First-principles data

tetragonal LiLa2Pt4Ge3 in P-4m2
functional: r²SCAN
real dielectric function ε_1(633 nm): -1.1
ε″(633 nm): 13

C2H8ClNS in P21/c
functional: r2SCAN+rVV10
V/N: 10 Å^3/atom
lab value: volume = 10.78 Å³/atom (173 K, diffraction)

Rb3CoF6 in C2/m
functional: r2SCAN+U
mean net atomic charge of Rb from Bader analysis: 0.91 e
mean net atomic charge of Co from Bader analysis: 1.99 e
mean net atomic charge of F from Bader analysis: -0.79 e

tetragonal Au3InSn2 in I4/mmm
functional: r²SCAN
remark: elastically unstable
ρ: 11.3 g/cm³

tetragonal LaRhIrP2 in P4/nmm
functional: r²SCAN
La 5d orbital occupancy per atom: 2.3
E_F-referenced center of mass of the occupied La 5d partial DOS: -3.22 eV
La 4f orbital occupancy per atom: 0.2
E_F-referenced center of mass of the occupied La 4f partial DOS: -2.20 eV
Rh 4d orbital occupancy per atom: 8.3
E_F-referenced center of mass of the occupied Rh 4d partial DOS: -3.01 eV

Rb3GdBr6 in C2
functional: r2SCAN+rVV10
DOS-weighted average of E − E_VBM over occupied Br 4p states: -0.72 eV

tetragonal La4ScSb5 in I4/mmm
functional: r2SCAN+rVV10
scandium electric field gradient (V_zz): -2.90 ×10²¹ V/m²
EFG asymmetry parameter η at the Sc site: 0.00
absolute value of the nuclear quadrupole coupling constant of scandium: 15.4 MHz
highest zero-field quadrupole resonance frequency of the Sc nuclei: 3.31 MHz

orthorhombic CaIrGe2 in Cmcm
functional: r²SCAN
stiffness coefficient c44: 36.4 GPa
stiffness coefficient c55: 75.8 GPa
stiffness coefficient c66: 27.5 GPa

monoclinic TlIrCl6 in C2
functional: r2SCAN + SOC
spin splitting ΔE_VB: 100 meV
spin splitting of the conduction band: 35 meV
CB spin-splitting coefficient α: 0.26 eV Å

rhombohedral RbCeCo2Cl8 in R-3
functional: r2SCAN+U+rVV10
V/N: 27 Å^3/atom

NiV2Te5 in Cmcm
functional: r2SCAN+rVV10
mean Bader atomic volume of nickel: 13.5 Å^3
mean Bader atomic volume of vanadium: 11.1 Å^3
mean Bader atomic volume of tellurium: 33.4 Å^3

tetragonal Sr2MgIr4Sn3 in P-4m2
functional: r²SCAN
mean net atomic charge of Sr from Bader analysis: 1.42 e
mean net atomic charge of Mg from Bader analysis: 1.55 e
mean net atomic charge of Ir from Bader analysis: -1.42 e
mean net atomic charge of Sn from Bader analysis: 0.43 e